Computed values

Q: What does DFT (PBEsol) give for V5Ge (Cmmm)?
A: The density of states within about 0.4 eV of the Fermi level is 0.985 states/eV per atom.

As measured, BaZrO3 (cubic perovskite, Pm-3m) has a smallest direct gap of 4.89 eV (UV-visible transmittance).
Q: What does HSE06 hybrid DFT give for BaZrO₃ (R3̄c, No. 167)?
A: The calculated smallest direct gap is 4.753 eV.

Q: What does HSE06 hybrid DFT give for KIn₄I₅ (I4/m, No. 87)?
A: The mean electron effective mass is 0.36 electron masses.

Q: What does r2SCAN meta-GGA give for PdRh₃ (P4/mmm, No. 123)?
A: The formation energy is 0.05 eV per atom.

Q: What does r2SCAN meta-GGA give for CuInSnS4 (I-4)?
A: The formation energy is -0.57 eV per atom.

Task: estimate the r2SCAN meta-GGA result for ordered CrIn₀.₅Ga₀.₅O₃ (Pm, No. 6).
Answer: net magnetic moment 0.60 μB per atom

Q: What does DFT-LDA give for Sn₂SiS₂Se₄ (P3m1, No. 156) (at 3 GPa) (remark: doubtful: the gap is so narrow that the bands may be crossed or inverted)?
A: The calculated smallest direct gap is 0.638 eV.

Task: estimate the DFT-LDA result for laitakarite (Bi4Se3) (R-3m).
Answer: formation energy -0.23 eV per atom

Q: What does SCAN give for ScInSe2 (P63/mmc) (on the lattice of ScInS2)?
A: The density of states within about 0.2 eV of the Fermi level is 0.115 states/eV per atom.

Q: What does HSE06 hybrid DFT give for ordered Cs₀.₅K₀.₅TlO (Cm, No. 8)?
A: The calculated band gap is 2.04 eV.

Task: estimate the revPBE0 result for Mg3BN3 (P4/mmm) (+2% biaxial strain in the (001) plane).
Answer: calculated band gap 1.80 eV

Task: estimate the DFT (PBEsol) result for KMg₂BO₃Br₂ (R32, No. 155).
Answer: mean electronic relative permittivity 2.422, long-wavelength refractive index (mean over directions) 1.556 and birefringence (extraordinary less ordinary index) 0.002